Computed values

DFT (PBEsol) run on ordered ZnS0.5Te0.5 [#160] finished: a = 4.046 angstrom, c lattice constant = 19.86 angstrom, crystal density = 5.138 g/cm3, nearest-neighbor distance averaged over all atoms = 2.400 angstrom, shortest nearest-neighbor distance = 2.309 angstrom
PBE+D3(BJ) run on BiSb3Se2Te4 [#160], substitutional Mg impurity at the Sb site (site 2 of 3), Mg doping level: 16.7% finished: a = 4.186 angstrom, c lattice constant = 58.11 angstrom, average nearest-neighbor distance at the 6-coordinate dopant site = 2.896 angstrom, lattice volume change on a per-atom basis = -2.433 %
DFT (PBEsol) run on MnNiP [P-62m], C substituting for P (next to 6 Mn and 3 Ni), 1 in 9 finished: a = 5.722 angstrom, c lattice constant = 3.417 angstrom, average nearest-neighbor distance at the 9-coordinate dopant site = 2.314 angstrom, lattice volume change on a per-atom basis = -1.592 %
DFT (PBE) run on InAlS3 [R32], Zn substituting for In, 1 in 6 finished: a = 6.353 angstrom, c lattice constant = 17.02 angstrom, average nearest-neighbor distance at the 6-coordinate dopant site = 2.589 angstrom, lattice volume change on a per-atom basis = -1.436 %
DFT (PBE) run on lithium zinc tin selenide (Li2ZnSnSe4) [#82], substitutional Fe impurity at the Zn site, site fraction 1/4 finished: a = 5.969 angstrom, c lattice constant = 11.45 angstrom, average nearest-neighbor distance at the 4-coordinate dopant site = 2.425 angstrom, lattice volume change on a per-atom basis = -0.065 %
DFT (PBEsol) run on Si5C3Ge2 [#5] finished: a = 10.59 angstrom, cell parameter along the b axis = 4.826 angstrom, c lattice constant = 7.549 angstrom
DFT (PBEsol) run on Ga2Al2SbAs3 [P-4m2], Ge substituting for Sb, 1 in 4 finished: a = 4.067 angstrom, c lattice constant = 11.68 angstrom, average nearest-neighbor distance at the 4-coordinate dopant site = 2.484 angstrom, lattice volume change on a per-atom basis = -1.291 %
DFT (r2SCAN) run on cobalt nickel silicide (Co2NiSi6) [#12] finished: a = 5.326 angstrom, cell parameter along the b axis = 5.326 angstrom, c lattice constant = 8.426 angstrom
PBE+D3(BJ) run on Sb2Se2Te [R3m] finished: a = 4.101 angstrom, c lattice constant = 28.55 angstrom, crystal density = 6.338 g/cm3, nearest-neighbor distance averaged over all atoms = 2.904 angstrom, average spacing between adjacent layers = 9.516 angstrom [expt.: a = 4.112, c = 29.495 Å (diffraction)]
DFT (PBEsol) run on platinum telluride (PtTe) [#166], substitutional Sb impurity at the Te site, doped at 1 in 14, biaxially strained by +1% in the (0001) plane finished: a = 4.002 angstrom, c lattice constant = 19.55 angstrom, average nearest-neighbor distance at the 3-coordinate dopant site = 2.610 angstrom, lattice volume change on a per-atom basis = -0.379 %
DFT (PBE) run on alpha-cristobalite SiO2, substitutional Ge impurity at the Si site, site fraction 1/8 finished: a = 5.067 angstrom, c lattice constant = 7.062 angstrom, average nearest-neighbor distance at the 4-coordinate dopant site = 1.751 angstrom, lattice volume change on a per-atom basis = -0.021 %
DFT (PBEsol) run on Li3N-type Na3N finished: a = 4.426 angstrom, c lattice constant = 4.719 angstrom, crystal density = 1.722 g/cm3, nearest-neighbor distance averaged over all atoms = 2.457 angstrom, shortest nearest-neighbor distance = 2.359 angstrom